Simulation summary

| formula | symmetry | system | experiment | theory | remark | result |
|---|---|---|---|---|---|---|
| Zr2BC | Amm2 | - | - | N12 | - | formation energy -0.59 eV/atom |
| AsP3Te6 | Pm | - | - | rVV10 | doubtful: the cells may differ in a second way, such as a distortion that only some of them made, so their differences needn't come from the stated change | highest zone-centre vibration of the computed cell 269.6 cm⁻¹ |
| vacancy-ordered double perovskite Rb2WCl6 | Fm-3m | - | - | v2-sregTM | - | density of states within about 0.2 eV of the Fermi level 1.281 states/eV per atom |
| barium magnesium arsenide Ba3Mg2As4 | C2/m | - | - | SCAN | doubtful: it includes the strain energy of another functional's geometry | formation energy -1.16 eV/atom |
| fluorite CaF2 | - | - | volume 13.59 Å³/atom (diffraction) | PET-MAD-S 1.6 (machine-learned potential) | - | volume 13.5 Å³/atom |
| rubidium strontium lead selenide Rb2SrPb2Se4 | C2/m | - | - | r2SCAN meta-GGA | - | hole mass (harmonic mean over directions) 1.047 m_e |
| A15 Ta3Au | Pm-3n | +0.5% uniaxial strain parallel to [001] | - | DFT (PBEsol) | without LO-TO splitting | highest zone-center phonon 205 cm-1 |
| Zr2CS MAX phase | P63/mmc | biaxial ε_∥ = +1.5%, (10-10) plane | - | DFT-LDA | - | density of states within about 0.2 eV of the Fermi level 0.213 states/eV per atom |
| scandium aluminum germanide ScAlGe | I4/mmm | - | - | r2SCAN meta-GGA | - | resistivity at 300 K 24.4 μΩ cm |
| Pb2CGe | P-4m2 | - | - | r2SCAN meta-GGA | - | formation energy 0.93 eV/atom |
| silver indium tin antimonide Ag2InSnSb2 | R3m | -2.25% uniaxial strain parallel to [0001] | - | SCAN | - | density of states within about 0.2 eV of the Fermi level 0.360 states/eV per atom |
| TaNbCo6 | P4/mmm | - | - | DFT (PBEsol) | without LO-TO splitting | highest zone-center phonon 268 cm-1 |
| BaCdMgTe3 | Cmcm | - | - | PET-MAD-S 1.6 (machine-learned potential) | - | shear modulus (Hill average) 13.78 GPa; Young's modulus (Hill average) 36.07 GPa; Poisson's ratio (Hill average) 0.309; longitudinal speed of sound in a polycrystal 2.993 km/s; transverse speed of sound in a polycrystal 1.573 km/s; elastic Debye temperature 163.9 K |
| titanium molybdenum carbide Ti2Mo2C3 | C2/m | - | - | OFR2 | doubtful: it includes the strain energy of another functional's geometry | formation energy -0.67 eV/atom |
| BSi2Bi | I-42d | - | - | PET-OMAD-S (machine-learned potential) | without LO-TO splitting | highest zone-center phonon 710 cm-1 |
| SrPdP | I41md | - | - | HSE12 | - | density of states within about 0.2 eV of the Fermi level 0.320 states/eV per atom |